| Formula | Symmetry | System | Method | Result | lab value |
|---|---|---|---|---|---|
| Al4Ag | R-3m | - | r2SCAN | total magnetic moment per atom 0.00 Bohr magnetons per atom | - |
| Ag2MgSnSe4 | P-42m | (001) surface | r2SCAN | IP 5.39 eV | - |
| Na2Cu(SO4)2·6H2O | P21/c | - | r2SCAN+U+rVV10 | volume 9.4 Å³ per atom | volume 10.97 Å³/atom (291 K, diffraction) |
| thallium tantalum selenide | I-43m | - | r2SCAN+rVV10 | volume 30.5 Å³ per atom | - |
| TiSn2 | Fddd | (111) surface | r2SCAN | surface energy γ 0.98 J m-2 | - |
| Ca2ZrSi4O12 | P21/m | - | r2SCAN | total magnetic moment per atom 0.00 Bohr magnetons per atom | - |
| Sn2CuY | P21/m | - | r2SCAN | compression modulus 74 GPa | - |
| Zr8N5 | R-3m | - | r2SCAN | E_f -1.52 eV atom⁻¹ | - |
| VFe3Si2 | C2/m | - | r2SCAN | rigidity modulus 148 GPa; elastic modulus (E) 367 GPa | - |
| NiGeO2 | P21/c | - | r2SCAN+U | compression modulus 32 GPa | - |
| Ruddlesden-Popper ZrSr2O4 | - | - | r2SCAN+rVV10 | compression modulus 132 GPa | - |
| CrCu6O8 | P-1 | - | r2SCAN | compression modulus 125 GPa | - |